- ordered In<sub>0.5</sub>Al<sub>0.5</sub>P (space group I-42d, #122): HSEsol calculated energy band gap 2.23 eV; vs experiment: In0.5Al0.5P (zincblende random alloy, F-43m): smallest direct gap = 2.6 eV (film, low-temperature optical absorption)
- HoPO<sub>4</sub> (holmium(III) phosphate) (space group I4<sub>1</sub>/amd, #141): B3LYP (remark: 4f levels left out) calculated energy band gap 8.20 eV
- KInSe2 (space group C2/c), on the r2SCAN+rVV10 structure: an optimally tuned hybrid with spin-orbit coupling calculated energy band gap 3.18 eV; vs experiment: KInSe2 (C2/c): optical gap = 2.71 eV (at an unstated temperature, from a Tauc plot of absorption, on a film)
- HgCl (mercury monochloride) (space group I4/mmm, #139), structure relaxed with r2SCAN+rVV10: r2SCANh calculated energy band gap 3.29 eV; vs experiment: band gap = 3.5 eV
- zinc-blende gallium mononitride: LDA calculated energy band gap 1.96 eV; vs experiment: band gap = 3.23 eV (cubic, 300 K)
- ThOSe (space group P4/nmm): vdW-DF3-opt2 calculated energy band gap 0.74 eV; vs experiment: band gap = 1.65 eV (single crystal, single-crystal optical absorption)
- wurtzite ZnS (space group P63mc): vdW-DF-cx calculated energy band gap 2.17 eV; vs experiment: band gap = 3.89 eV (2H)
- cubic strontium difluoride: r2SCANh calculated energy band gap 8.64 eV